First-principles data

## Hg3Cd5S7Se [P3m1], on the lattice of Hg3Zn5S7Se
BEEF-vdW results
theoretical minimum direct band gap: 0.595 eV

## triclinic Cd2Pb4O4BrCl3 [P1, no. 1], (010) biaxial strain, ε = +1.5%
DSH results
theoretical minimum direct band gap: 4.208 eV

## orthorhombic lithium bismuth antimonide (Li9BiSb2) [Immm, no. 71], (001) biaxial strain, ε = +1.5%
evGW@r2SCAN results
theoretical minimum direct band gap: 1.412 eV

## MgZnO2 [I-42d], -0.75% biaxial strain in the (001) plane
GW (G0W0@PBE) results
theoretical minimum direct band gap: 3.838 eV
measured: MgZnO2 (alloy, P63mc): band gap = 4.5 eV (film)

## monoclinic C7H5P [Pc, no. 7]
evGW0@r2SCAN results
theoretical minimum direct band gap: 5.832 eV

## CsInBiH [P3m1], -2% biaxial strain in the (0001) plane
HSE06 hybrid DFT results
remark: doubtful
theoretical minimum direct band gap: 0.627 eV

## trigonal Ga7InSe5S3 [P3m1, no. 156], at 1.5 gigapascals
HSE06+D3 results
theoretical minimum direct band gap: 1.881 eV

## Li3VO4 [C2/m], on the lattice of Li3NbO4
HSE06 hybrid DFT results
theoretical minimum direct band gap: 2.636 eV
measured: unstrained Li3VO4 (Pmn21): optical gap = 3.87 eV (single crystal, UV-visible transmission edge)